First-principles data

crystal  space group  case  functional  remark  result  observed
Al3Ir2Ru4Ti3  #164  -  MACE-MPA-0 (machine-learned potential)  -  volume 14.3 Å³/atom  -
Al3CoRu2  #123  -  PET-OMat-S (machine-learned potential)  -  E_f -0.61 eV/atom  -
Al3AsGa5Sb7  #25  -  HSE06  doubtful: it includes the strain energy of another functional's geometry  E_f -0.28 eV/atom  -
Pb3CdSe2Te2  R-3m  -  SevenNet-0 (machine-learned potential)  -  E_f -0.47 eV/atom  -
VS2H  R3m  on the lattice of NbS2H  LDA  doubtful: the result may have an error that comes from the set-up or the analysis  C44 16.67 GPa  -
IrSi  #14  biaxially strained by -2.4% in the (001) plane  PBEsol  -  near-Fermi-level density of states (DOS, window half-width ≈ 0.2 eV) 0.118 states/eV per atom; strain-induced change in total energy 20.44 meV/atom; average in-plane stress (tensile positive) -10.06 GPa  -
Ag9Cu  #12  -  r2SCAN  -  shortest Ag–neighbor distance in the first coordination shell 2.771 Å; longest Ag bond length in the first coordination shell 3.018 Å  -
ordered Mg0.75Zn0.25O  #47  biaxially strained by +1% in the (100) plane  rSCAN  -  strain-induced change in total energy 2.113 meV/atom; average in-plane stress (tensile positive) 3.811 GPa  -
As4CaCdMn8  #10  -  PBEsol  doubtful: the cells may be in different spin or electronic states, so their differences needn't come from the stated change  volume 14.9 Å³/atom  -
CGaSc2Y  #123  -  HSE06  -  calculated bandgap energy 0.00 eV  -
vacancy-ordered double perovskite Cl6Cs2Pt  -  under uniaxial strain of +1.6% in the [110] direction  GW (G0W0 from r²SCAN)  -  calculated bandgap energy 4.56 eV  unstrained Cl6Cs2Pt (Fm-3m): optical gap = 2.16 eV (powder)
CuFe2Sc3  #123  -  r2SCAN  -  near-Fermi-level density of states (DOS, window half-width ≈ 0.2 eV) 0.513 states/eV per atom  -